First-principles data

crystal & space group & theory & static dielectric constant & expt. \\
\hline
calcium azide (Ca(N3)2) & Fddd, #70 & DFT-r2SCAN & 7 & - \\
BaSiAs2 & I-42d, #122 & r2SCAN and r2SCAN+rVV10 & 16 & - \\
InAlSeS2 & Cmc21, #36 & r2SCAN and r2SCAN+rVV10 & 10 & - \\
AgMg2AlTe4 & I-42m, #121 & r2SCAN and r2SCAN+rVV10 & 8 & - \\
o-yttrium manganite & - & r2SCAN+U and HSE06 & 17 & YMnO3 (Pnma): static permittivity 20 (film, 150 nm, along b, capacitance at 100 kHz) \\
BaLa2BeO5 & P21/c, #14 & DFT-r2SCAN & 22 & - \\
CaTiW(PO4)3 & Cc, #9 & r2SCAN+U and HSE06 & 8 & - \\
AgZn2InTe4 & I-42m, #121 & r2SCAN and r2SCAN+rVV10 & 11 & - \\